Computed values

formula & space group & system & functional & remark & result & observed \\
\hline
Zn(NO$_3$)$_2$(201) surface & Pa-3, cubic & - & r2SCAN & - & surface energy 0.23 J/m² & - \\
CF(0001) surface & P6$_3$mc, hexagonal & - & r2SCAN+rVV10 & - & EA (semi-local DFT) 4.62 eV; ionization energy (IE) calculated with a semilocal XC functional 7.95 eV & - \\
NaInTe$_2$ & Ibam, orthorhombic & - & r2SCAN+rVV10 & - & volume 30.9 Å³ per atom & NaInTe2 (I4/mcm): volume = 31.53 Å³/atom (diffraction) \\
Ge$_4$Te$_3$Se$_4$ & P-1, triclinic & - & HSE06 & - & calculated bandgap energy 0.61 eV & - \\
NaRuO4 & I41/a & neutral O vacancy & r2SCAN & - & total magnetic moment difference (cell with one vacancy minus perfect cell) 0.37 Bohr magnetons & - \\
NaPdIn$_2$ & Fm-3m, cubic & - & r2SCAN & - & volume 19.6 Å³ per atom & - \\
Mn$_3$B(001) surface & P4$_2$/n, tetragonal & - & r2SCAN & - & vacuum work function 4.65 eV & - \\
CaMn$_2$B$_2$C & I4/mmm, tetragonal & - & r2SCAN & - & maximum local moment m$_{max}$ 3.30 Bohr magnetons; magnetization 0.00 T; magnitude of the spin polarisation of the Fermi-level density of states 0.00 %; energetic preference for ferromagnetism over the lowest-lying alternative ordering -66.1 meV per magnetic atom & - \\
PbCdTeO$_6$ & P-31c, trigonal & - & r2SCAN+rVV10 & - & formation energy per atom -1.17 eV atom⁻¹ & - \\
CsBaSr$_2$Mg$_7$Al$_9$N$_{16}$ & P1, triclinic & - & r2SCAN & - & formation energy per atom -1.24 eV atom⁻¹ & - \\
Sc$_{15}$WRu$_8$OsPt$_7$ & R3m, rhombohedral & - & r2SCAN & - & formation energy per atom -0.90 eV atom⁻¹ & - \\
LiInSe$_2$ & Pna2$_1$, orthorhombic & - & HSE06 & - & calculated minimum direct band gap 2.66 eV & band gap = 2.83 eV (298 K) \\
orthorhombic MgMoB4 & Immm & - & r2SCAN & - & volume 8.8 Å³ per atom & - \\
BiGaO$_3$ & Cmc2$_1$, orthorhombic & - & r2SCAN & - & bulk modulus K 98 GPa & - \\
ScZrNi & P4/mbm, tetragonal & - & r2SCAN & the magnetic order is undecided & total magnetic moment per atom 0.26 μB/atom & - \\
Ba$_4$Sr$_4$CaCd$_3$Mo$_4$O$_{24}$(113) surface & P-1, triclinic & against: GaAs & band alignment (HSE06, as a correction to r2SCAN) & about 1.7 eV more on a face of like energy & HSE06 conduction band offset relative to GaAs 0.85 eV & - \\